As measured, WS2 (single layer, P63/mmc) has a hole mass of 0.4 m_e (monolayer, film, 110 K, ARPES). With r2SCAN+D3(BJ), we obtain for 3R-WS2 in R3m a directional harmonic mean hole mass ⟨1/m<sub>h</sub>*⟩⁻¹ of 0.640 m_e. Calculations on YInAlN<sub>3</sub> in Imm2 with DFT (LDA) yield a directional harmonic mean hole mass ⟨1/m<sub>h</sub>*⟩⁻¹ of 0.462 m_e. Calculations on Al<sub>5</sub>In<sub>3</sub>P<sub>2</sub>N<sub>2</sub>Sb<sub>4</sub> in Cm with DFT-PBEsol yield a mean atomic volume of 22.6 Å^3/atom. Experiment gives CsI (Fm-3m) a = 7.66 Å (β, rock-salt). Experiment gives CsI (cubic, Pm-3m) a density of 4.51 g/cm³ (298 K). With DFT-r2SCAN, we obtain for B1 cesium iodide a density of 3.644 g/cc, a mean nearest-neighbour (NN) spacing of 3.897 Å, a cell length a of 7.795 Å and an avg. NN distance at the I site (6 neighbors) of 3.897 Å. In the lab, unstrained AgReO4 (I41/a) shows a volume of 14.18 Å³/atom (297 K, diffraction). Calculations on scheelite-type silver perrhenate (ε<sub>biax</sub> = +2.4% in the (100) plane) with DFT-r2SCAN yield a mean atomic volume of 14.2 Å^3/atom. With HSEsol, we obtain for Pb<sub>6</sub>S<sub>5</sub>Se in P-3m1 a calculated minimum vertical band gap of 0.658 eV. Calculations on Hf<sub>3</sub>Ti<sub>3</sub>Al<sub>6</sub>C<sub>10</sub> in P-3m1 (cell parameters taken from Hf<sub>3</sub>V<sub>3</sub>Al<sub>6</sub>C<sub>10</sub>) with DFT-PBEsol yield a density of states N(E) averaged over approximately E<sub>F</sub> ± 0.4 eV of 0.119 states/eV per atom. With DFT (LDA), we obtain for ScTaO4 in I-4m2 (remark: doubtful) an electron effective mass of 0.47 m_e. Calculations on ScBSb<sub>2</sub> in P3m1 with MACE-MPA-0 (machine-learned potential) (remark: doubtful: it relaxed to a cell whose proportions differ from the given one's by over 8%) yield a min. optical phonon freq. at Γ (imag. as negative) of 50.78 cm^-1. Calculations on TaVC<sub>2</sub> in P4/mmm with DFT-PBEsol yield an E<sub>f</sub> of -0.55 eV per atom. With DFT-PBEsol, we obtain for FeP in P63/mmc (remark: without LO-TO splitting) a top zone-centre optical mode of 371 cm^-1. As measured, unstrained SnSe (orthorhombic layered Pmcn, Pnma) has a smallest direct gap of 1.05 eV (300 K, polarised white-light reflection/transmission). With PBE0@PBE, we obtain for α-SnSe in Pnma (+2.25% uniaxial strain along [010]) a calculated minimum vertical band gap of 1.776 eV. With DFT (LDA), we obtain for B4P2AsSb in Pmm2 (remark: without LO-TO splitting) a top zone-centre optical mode of 747 cm^-1. Experiment gives unstrained KF (Fm-3m) an electronic permittivity of 1.85 (square of refractive index) and a refractive index of 1.361 (at 589 nm, 298 K). Calculations on rock-salt potassium fluoride (ε<sub>biax</sub> = +2.4% in the (111) plane) with DFT-PBE yield a min. optical phonon freq. at Γ (imag. as negative) of 153.4 cm^-1, a one-third of the trace of the high-frequency dielectric tensor of 1.940, an orientationally averaged refractive index in the long-wavelength limit of 1.393 and a signed birefringence (n<sub>ε</sub> − n<sub>ω</sub>) of -0.004. With vdW-DF-cx, we obtain for ordered Sn<sub>0.1</sub>Si<sub>0.4</sub>Ge<sub>0.5</sub> in Imm2 a calculated VBM–CBM gap of 0.35 eV. Calculations on PbHfTa<sub>2</sub>Se<sub>8</sub> in Cm with DFT-PBEsol yield a density of 6.822 g/cc, a mean nearest-neighbour (NN) spacing of 2.490 Å, a b-axis length of 4.971 Å, a cell length c of 7.313 Å, a β (conventional cell) of 101.8 ° and an avg. NN distance at the Hf site (5 neighbors) of 2.571 Å.